Ca2ThS3 in C2/m, no. 12 by r²SCAN => volume 23.0 Å³/atom
LiBeBO3 in P-1, no. 2 by r²SCAN => density 2.46 g/cm³, energy above competing phases 10 meV/atom, cohesive energy 6.04 eV/atom
K3NaGe4 in Cmcm by r²SCAN => density 2.91 g/cm³, energy above competing phases 28 meV/atom, cohesive energy 2.65 eV/atom
SrAg2ZrF8 in I422, no. 97 by r²SCAN => volume 14.8 Å³/atom
defect chalcopyrite HgIn2Se4 by r²SCAN => electronic permittivity by r2SCAN 7.53
Na2HgI4 in P-4m2, no. 115 by HSE06 => volume 40.2 Å³/atom
ordered Na0.5Li0.5NiGe in P4mm, no. 99 by r²SCAN => formation energy -0.27 eV/atom
TaSiAs in P4/nmm, no. 129 by r2SCAN+rVV10 => magnetic moment 0.00 μB/atom
HgSiSe3 in C2221 by r2SCAN+rVV10 => magnetic moment 0.00 μB/atom
La2Ir3Al in R-3m, no. 166 by r²SCAN => volume 19.2 Å³/atom
Li3Pd3Ga2SnGe3 in Pbam, no. 55 by a learned potential, on a structure that the potential relaxed and DFT didn't => volume by a learned potential, on a structure that it relaxed and DFT didn't 16.10 Å³ per atom, formation energy by a learned potential, on a structure that it relaxed and DFT didn't -0.445 eV per atom, energy above rivals by a learned potential, on a structure that it relaxed and DFT didn't 59 meV per atom
NaNi2As2 in I4/mmm, no. 139 by r²SCAN => density 6.00 g/cm³, energy above competing phases -4 meV/atom, cohesive energy 3.62 eV/atom, states at Fermi level 0.55 per eV per atom
Na2HfF6 in P42/mnm, no. 136 by HSE06 => theoretical band gap 9.39 eV
Pb2OF2 in P-4m2, no. 115 by r²SCAN => electronic permittivity 4.58, lowest optical vibration -159 cm⁻¹, highest vibration at Γ, with the longitudinal shift 392 cm⁻¹
K2CuSb in Cmcm by r2SCAN+rVV10 (remark: without LO-TO splitting) => highest zone-center phonon 248 cm-1
InTeCl in Pnnm by r2SCAN, of the electrons alone, at long wavelengths => birefringence 0.460, refractive index 2.406
PbInCl3 in R3c, no. 161 by r2SCAN+rVV10 (remark: without LO-TO splitting) => highest zone-center phonon 237 cm-1
Cs4BeP2 in R-3m by r2SCAN+rVV10, at 300 K with vibrations => volume at 300 K with vibrations by r2SCAN 40.60 Å³ per atom
Tl2CaO2 in R-3m, no. 166 by r2SCAN+rVV10 => density-of-states mass of the electrons 2.20 mₑ, electron mass in the lightest direction 0.59 mₑ, electron mass in the heaviest direction 2.52 mₑ, electrons' distance to the next band at their edge 0.64 eV, density-of-states mass of the holes 4.69 mₑ, hole mass in the lightest direction 0.60 mₑ
Cd(OH)Cl in P3m1, no. 156 by r2SCAN+D4 => volume 14.9 Å³/atom [lab value: Cd(OH)Cl (P63mc): volume 14.87 Å³/atom (diffraction)]
Li3Pt3H4 in Pmmm by phonons alone in r2SCAN, at 300 K => mean free path of electrons at 300 K in r2SCAN 31.6 nm
Cs4(N3)3Br in P42/mmc, no. 131 by HSE06 => theoretical band gap 5.16 eV
SrTiO3 in R3m, no. 160 by r2SCAN, of the electrons alone, at long wavelengths => refractive index 2.344, birefringence 0.024 [lab value: SrTiO3 (cubic, Pm-3m): refractive index 2.4082 (at 589 nm); SrTiO3 (phase not stated): size of the birefringence 0.0024 (single crystal, fully 18O-substituted, approximate low-temperature maximum, under 1.40 kV/cm along [110], rotating analyzer)]
CaOsB in P4/nmm, no. 129 by r²SCAN => formation energy -0.26 eV/atom